When ScSiSe3 in R-3 is calculated with r2SCAN+D3(BJ), the theoretical VBM–CBM gap is 1.47 eV.

When bixbyite indium oxide in Ia-3 (-1.2% biaxial strain parallel to (001)) is calculated with HSE06, the theoretical E_g^dir is 2.667 eV. When In2O3 (Ia-3) is measured, the optical gap is 3.75 eV (undoped).

We ran HSE06 on ZnAg in I41/amd and found that its cell volume per atom is 16.1 Å³ per atom. Experiment gives ZnAg (Pm-3m) a volume of 15.72 Å³/atom (diffraction).

When WNi4 in I4/m (ε_[110] = -2.4%, uniaxial) is calculated with MEAM (force field), the elastic strain energy is 4.562 meV per atom and the σ (uniaxial, tension positive) is -5.331 GPa.

When Ag2Au2Sn in Cm is calculated with vdW-DF-cx (remark: doubtful: it includes the strain energy of another functional's geometry), the ΔE_mix vs. I4/m Ag4Sn and I4/m Au4Sn is -34.77 meV per atom.

When NbCo2Cu in P4/mmm (on the lattice of NbRh2Cu) is calculated with SevenNet-0 (machine-learned potential) (remark: without LO-TO splitting), the highest phonon wavenumber at q = 0 (without LO–TO splitting) is 119 1/cm.

We ran PBEsol on α-tin in Fd-3m (+1% biaxial strain parallel to (110)) and found that its DOS near E_F (about ±0.2 eV) is 0.079 states/eV per atom, its elastic strain energy is 1.562 meV per atom and its average of the two in-plane principal stresses (tension taken as positive) is 0.749 GPa.

We ran PBEsol on Zr2Ru3Si in R-3m and found that its cell volume per atom is 15.7 Å³ per atom.